Computed values

r²SCAN gives AlNb5 (space group Cmmm) (at 7.5 GPa) a mean atomic volume of 16.9 Å³/atom.
r²SCAN+D3(BJ)-ATM+SOC predicts that rhombohedral MgHgZn3S5 (space group R3m) has a mean atomic volume of 21.1 Å³/atom.
PBEsol predicts that PdInNiSn2 (space group P3m1) has a mean atomic volume of 19.2 Å³/atom.
PET-OMAD-S (machine-learned potential) predicts that orthorhombic ScAgZrS4 (space group Imma) has a mean atomic volume of 21.2 Å³/atom.
HSE03 predicts that MgRhCuSn (space group F-43m) has a mean atomic volume of 15.8 Å³/atom.
PET-MAD-S 1.6 (machine-learned potential) predicts that tetragonal Mo2RuIr5Al4 (space group I4/mmm) (uniaxial [100] strain of -0.8%) has a mean atomic volume of 13.9 Å³/atom.
SevenNet-0 (machine-learned potential) predicts that hexagonal Sc3RuGa3Ge2 (space group P-62m) has a mean atomic volume of 17.3 Å³/atom.
PBEsol predicts that AgBiSBr2 (space group Cmcm) has a mean atomic volume of 25.1 Å³/atom.
MACE-MPA-0 (machine-learned potential) gives tetragonal W2IrCu (space group I4/mmm) a mean atomic volume of 14.6 Å³/atom.
PBEsol gives tetragonal Ta5Mo3 (space group P4/mmm) a mean atomic volume of 16.6 Å³/atom.
PBEsol predicts that Cs2CdGeS4 (space group I-4) has a mean atomic volume of 29.7 Å³/atom.
AM05 gives D022-MgAl3 (space group I4/mmm) a mean atomic volume of 17.4 Å³/atom.
PBEsol gives tetragonal dimanganese antimonide (space group P4/nmm) (remark: not the ground state) a mean atomic volume of 15.5 Å³/atom. In experiments on it, the volume is 18.17 Å³/atom (diffraction).
PBEsol+D3(BJ) gives stannite-type copper cadmium tin sulfide a mean atomic volume of 20.2 Å³/atom.
r²SCAN gives Sr4MnPdO6 (space group C2/m) a mean atomic volume of 14.9 Å³/atom.
HSE06 gives KBeP (space group P-6m2) a mean atomic volume of 20.8 Å³/atom.
HISS predicts that rhombohedral FrRuF6 (space group R-3) has a mean atomic volume of 20.1 Å³/atom.
PET-MAD-S 1.6 (machine-learned potential) gives monoclinic zirconium molybdate (space group C2/c) (uniaxial [100] strain of +2%) a mean atomic volume of 13.0 Å³/atom. Experiment gives unstrained ZrMo2O8 (C2/c) a volume of 13.00 Å³/atom (diffraction).
r²SCAN gives cubic BaOsO3 (at 4 GPa) a mean atomic volume of 12.7 Å³/atom.
LDA predicts that tetragonal Hg2Mg2Se3Te (space group P-4m2) (-1.6% equibiaxial strain in (100)) has a mean atomic volume of 27.4 Å³/atom.
PBEsol predicts that tetragonal ordered Mg0.5Zn0.5O (space group P-4m2) has a mean atomic volume of 11.9 Å³/atom.
vdW-DF-cx gives rhombohedral Hf2NbSe6 (space group R-3) a mean atomic volume of 23.0 Å³/atom.
r²SCAN predicts that orthorhombic V5Fe2Ru (space group Cmmm) (remark: doubtful: the cells may be in different spin or electronic states, so their differences needn't come from the stated change) has a mean atomic volume of 12.8 Å³/atom.
r²SCAN+SOC gives tetragonal LuGeS (space group P4/nmm) a mean atomic volume of 19.6 Å³/atom.
BEEF-vdW predicts that BaMg2N2 (space group P-3m1) has a mean atomic volume of 16.2 Å³/atom.
r²SCAN predicts that hexagonal Fr6Se2IBr (space group P-6m2) (-2% equibiaxial strain in (0001)) has a mean atomic volume of 58.0 Å³/atom.
PET-MAD-S 1.6+D3(BJ) (machine-learned potential) predicts that HgZn3S3Te (space group R3m) (-1.6% uniaxial strain along [1-100]) has a mean atomic volume of 22.4 Å³/atom.
Tersoff (force field) gives diamond-cubic germanium (at 1 GPa) a mean atomic volume of 22.3 Å³/atom. When Ge (Fd-3m) at ambient pressure is measured, the volume is 22.64 Å³/atom (298 K, diffraction).
HSEsol predicts that TiFeO3 (space group Amm2) has a mean atomic volume of 11.5 Å³/atom. Measurements on TiFeO3 (R-3) find a volume of 10.53 Å³/atom (diffraction).
WC predicts that MgSiO3 post-perovskite (space group Cmcm) has a mean atomic volume of 8.3 Å³/atom. In the lab, MgSiO3 (Pbca) shows a volume of 10.39 Å³/atom (diffraction).
rigid-ion Morse (force field) predicts that monoclinic Al4TiO8 (space group C2/m) has a mean atomic volume of 9.8 Å³/atom.
HSE06 predicts that orthorhombic InAl5 (space group Pmmm) has a mean atomic volume of 18.2 Å³/atom.